Task: estimate the r2SCAN result for Ni2MnGa in Fm-3m.
Answer: energy of formation -0.38 eV per atom
Experiment gives it a formation enthalpy of -119.2 kJ/mol, or -0.3089 eV/atom (298 K, direct reaction calorimetry).

Q: What does r2SCAN give for HfCo5 in P63mc?
A: The energy of formation is -0.13 eV per atom.

Q: What does PBE+U give for NaCrCl3 in Cc?
A: The calculated least direct gap is 1.38 eV.

Task: estimate the r2SCAN+rVV10 result for Na5Sc3Zr2Se10 in C2/m (no spin).
Answer: density 4.52 g/cm³, cohesive energy 4.59 eV/atom and states at Fermi level 0.216 per eV per atom